Computed values

- In₃As₂Sb in P3m1, no. 156: r2SCAN a-axis length 4.426 Å, lattice parameter c 10.86 Å, density ρ 5.555 g/cm3, nearest-neighbor distance averaged over all atoms 2.674 Å
- GaAlN2 in Cm, +0.75% uniaxial strain along [100]: r2SCAN a-axis length 11.63 Å, b-axis length 3.140 Å, lattice parameter c 5.445 Å, density ρ 4.737 g/cm3, nearest-neighbor distance averaged over all atoms 1.904 Å, minimum first-shell distance around N 1.887 Å
- Al₃PSb₂ in I4̄m2, no. 119: r2SCAN a-axis length 4.203 Å, lattice parameter c 17.82 Å, density ρ 3.751 g/cm3, nearest-neighbor distance averaged over all atoms 2.545 Å, minimum first-shell distance around Al 2.452 Å, maximum distance from Al to its first-shell neighbors 2.639 Å
- ZnHg₂Cd₂Se₅ in Cm, no. 8: r2SCAN a-axis length 14.19 Å, b-axis length 4.272 Å, lattice parameter c 10.50 Å, density ρ 6.498 g/cm3, nearest-neighbor distance averaged over all atoms 2.580 Å, cell angle beta (conventional cell) 119.2 °
- MnP-type nickel monosilicide, -1% strain applied along the [100] axis: r2SCAN a-axis length 5.084 Å, b-axis length 3.353 Å, lattice parameter c 5.566 Å, density ρ 6.074 g/cm3, nearest-neighbor distance averaged over all atoms 2.261 Å, minimum first-shell distance around Ni 2.261 Å; vs lab value: NiSi (Pnma): a = 5.175, b = 3.332, c = 5.609 Å (diffraction, on the paper's own axes); unstrained NiSi (B31 (MnP type), Pnma): density 5.86 g/cm³
- ZnBaGe in Cmcm, no. 63: r2SCAN a-axis length 4.423 Å, b-axis length 7.670 Å, lattice parameter c 9.772 Å, density ρ 5.517 g/cm3, nearest-neighbor distance averaged over all atoms 2.878 Å, average distance from Ba to its 12 nearest neighbors 3.535 Å
- BaNiO3 in Pm-3m: r2SCAN a-axis length 3.915 Å, density ρ 6.754 g/cm3, nearest-neighbor distance averaged over all atoms 2.120 Å, average distance from Ba to its 12 nearest neighbors 2.768 Å
- BiCa₄Te₂Br in I4/mmm, no. 139, pressurized to 2 GPa: HSE06 a-axis length 6.247 Å, lattice parameter c 12.61 Å, density ρ 4.753 g/cm3, nearest-neighbor distance averaged over all atoms 3.105 Å, minimum first-shell distance around Br 3.123 Å, maximum distance from Br to its first-shell neighbors 3.233 Å
- CuCaAs in P4/nmm, no. 129: r2SCAN a-axis length 4.160 Å, lattice parameter c 6.722 Å, density ρ 5.098 g/cm3, nearest-neighbor distance averaged over all atoms 2.705 Å, average distance from As to its 4 nearest neighbors 2.567 Å
- Sr2SiF8 in C2/m, +1% uniaxial strain along [001]: HSE06 a-axis length 9.685 Å, b-axis length 7.400 Å, lattice parameter c 4.706 Å, density ρ 3.717 g/cm3, nearest-neighbor distance averaged over all atoms 1.939 Å, minimum first-shell distance around Si 1.655 Å
- Sn₂Au₂LaBa in P3̄m1, no. 164: PBEsol a-axis length 4.828 Å, lattice parameter c 8.204 Å, density ρ 9.098 g/cm3, nearest-neighbor distance averaged over all atoms 3.008 Å
- As2Se3 in C2/m, +3% uniaxial strain along [100]: r2SCAN+D3(BJ) a-axis length 14.04 Å, b-axis length 3.725 Å, lattice parameter c 9.431 Å, density ρ 5.227 g/cm3, nearest-neighbor distance averaged over all atoms 2.479 Å, minimum first-shell distance around As 2.419 Å; vs lab value: As2Se3 (C2/m): a = 13.37, b = 3.73, c = 9.31 Å (powder, diffraction, on the paper's own axes); unstrained As2Se3 (amorphous, glass): density 4.64 g/cm³
- InGa2P2As in I-4m2, at 0.5 GPa: r2SCAN a-axis length 3.993 Å, lattice parameter c 17.06 Å, density ρ 4.774 g/cm3, nearest-neighbor distance averaged over all atoms 2.419 Å, minimum first-shell distance around In 2.527 Å, maximum distance from In to its first-shell neighbors 2.527 Å
- Pb₄SSe₂Te in P4/mmm, no. 123: r2SCAN a-axis length 4.414 Å, lattice parameter c 12.41 Å, density ρ 7.872 g/cm3, nearest-neighbor distance averaged over all atoms 3.032 Å
- alpha-quartz germanium oxide, (0001) in-plane biaxial strain of +3%: r2SCAN a-axis length 5.138 Å, lattice parameter c 5.597 Å, density ρ 4.074 g/cm3, nearest-neighbor distance averaged over all atoms 1.744 Å, minimum first-shell distance around O 1.744 Å, maximum distance from O to its first-shell neighbors 1.748 Å; vs lab value: unstrained GeO2 (P3221): a = 4.989, c = 5.653 Å (single crystal, 295 K, single-crystal X-ray diffraction); unstrained GeO2 (trigonal, C8 type, P3121): density 4.23 g/cm³
- ZrS₃ (zirconium trisulphide) in P2₁/m, no. 11, +3% strain applied along the [010] axis: r2SCAN+D3(BJ) a-axis length 5.107 Å, b-axis length 3.743 Å, lattice parameter c 8.905 Å, density ρ 3.686 g/cm3, nearest-neighbor distance averaged over all atoms 2.345 Å, minimum first-shell distance around Zr 2.626 Å; vs lab value: ZrS3 (P21/m): a = 5.134, b = 3.636, c = 9.003 Å (powder XRD, on the paper's own axes); unstrained ZrS3 (monoclinic, P21/m): density 3.66 g/cm³ (298 K)
- SnH₄ (tin tetrahydride) in C2/c, no. 15, pressurized to 1 GPa: HSE06+D3 a-axis length 8.623 Å, b-axis length 4.326 Å, lattice parameter c 8.587 Å, density ρ 2.972 g/cm3, nearest-neighbor distance averaged over all atoms 1.702 Å, minimum first-shell distance around H 1.702 Å; vs lab value: SnH4 (C2/c): a = 8.874, b = 4.547, c = 8.757 Å (5 K, neutron powder diffraction, on the paper's own axes)
- YLi₃As₂ in P3̄m1, no. 164: r2SCAN a-axis length 4.215 Å, lattice parameter c 6.773 Å, density ρ 4.137 g/cm3, nearest-neighbor distance averaged over all atoms 2.620 Å
- Zn₃BeTe₄ in P4̄m2, no. 115: r2SCAN a-axis length 4.237 Å, lattice parameter c 12.05 Å, density ρ 5.492 g/cm3, nearest-neighbor distance averaged over all atoms 2.583 Å
- CdSrBaAs₂ in Cmc2₁, no. 36, (001) in-plane biaxial strain of -3%: HSE06 a-axis length 4.409 Å, b-axis length 17.10 Å, lattice parameter c 7.895 Å, density ρ 5.437 g/cm3, nearest-neighbor distance averaged over all atoms 2.876 Å, minimum first-shell distance around Sr 3.050 Å
- K₄H₃F in I4/mmm, no. 139: r2SCAN a-axis length 5.539 Å, lattice parameter c 11.13 Å, density ρ 1.735 g/cm3, nearest-neighbor distance averaged over all atoms 2.728 Å, minimum first-shell distance around H 2.770 Å, maximum distance from H to its first-shell neighbors 2.909 Å
- AuVTi₂ in Ama2, no. 40: r2SCAN a-axis length 5.008 Å, b-axis length 7.074 Å, lattice parameter c 7.046 Å, density ρ 9.144 g/cm3, nearest-neighbor distance averaged over all atoms 2.562 Å
- HgCs₂GeSe₄ in I4̄2m, no. 121, -1.2% strain applied along the [110] axis: r2SCAN a-axis length 8.616 Å, lattice parameter c 7.134 Å, density ρ 5.362 g/cm3, nearest-neighbor distance averaged over all atoms 2.728 Å, minimum first-shell distance around Hg 2.738 Å, maximum distance from Hg to its first-shell neighbors 2.740 Å
- AgYSr₂Se₄ in P2/m, no. 10: r2SCAN a-axis length 7.332 Å, b-axis length 4.276 Å, lattice parameter c 7.411 Å, density ρ 5.224 g/cm3, nearest-neighbor distance averaged over all atoms 2.947 Å, cell angle beta (conventional cell) 109.8 °
- SnZrTiS₆ in Cm, no. 8: r2SCAN+D3(BJ) a-axis length 13.19 Å, b-axis length 3.582 Å, lattice parameter c 8.655 Å, density ρ 3.793 g/cm3, nearest-neighbor distance averaged over all atoms 2.472 Å, cell angle beta (conventional cell) 105.4 °
- PtSn₂S₃Se₃ in Cm, no. 8: r2SCAN+rVV10 a-axis length 19.11 Å, b-axis length 3.703 Å, lattice parameter c 5.902 Å, density ρ 6.086 g/cm3, nearest-neighbor distance averaged over all atoms 2.519 Å, cell angle beta (conventional cell) 90.05 °
- Mg2HgZnSe4 in I-42m: HSE06 a-axis length 5.965 Å, lattice parameter c 11.79 Å, density ρ 4.992 g/cm3, nearest-neighbor distance averaged over all atoms 2.525 Å
- BiSI (bismuth sulfide iodide) in P3m1, no. 156: r2SCAN+D3(BJ) a-axis length 4.144 Å, lattice parameter c 6.619 Å, density ρ 6.207 g/cm3, nearest-neighbor distance averaged over all atoms 2.903 Å, average distance from I to its 3 nearest neighbors 3.225 Å; vs lab value: BiSI (paraelectric phase I, Pnma): density 6.75 g/cm³ (X-ray density)
- Ga₂AlPAs₂ in I4̄m2, no. 119: HSE06 a-axis length 3.965 Å, lattice parameter c 16.84 Å, density ρ 4.355 g/cm3, nearest-neighbor distance averaged over all atoms 2.419 Å, average distance from Al to its 4 nearest neighbors 2.446 Å
- stannite copper zinc tin selenide: r2SCAN a-axis length 5.690 Å, lattice parameter c 11.42 Å, density ρ 5.635 g/cm3, nearest-neighbor distance averaged over all atoms 2.438 Å; vs lab value: a = 5.692 Å (polycrystal, powder X-ray diffraction), density 5.67 g/cm³ (stannite, 298 K)
- AgIn3Sb2Te2 in P-4m2, +3% biaxial strain in the (001) plane: r2SCAN a-axis length 4.747 Å, lattice parameter c 12.57 Å, density ρ 5.574 g/cm3, nearest-neighbor distance averaged over all atoms 2.834 Å, minimum first-shell distance around In 2.851 Å, maximum distance from In to its first-shell neighbors 2.874 Å
- Heusler InCu₂Y in Fm3̄m, no. 225: PBEsol a-axis length 6.539 Å, density ρ 7.857 g/cm3, nearest-neighbor distance averaged over all atoms 2.832 Å; vs lab value: a = 6.601 Å (MnCu2Al type)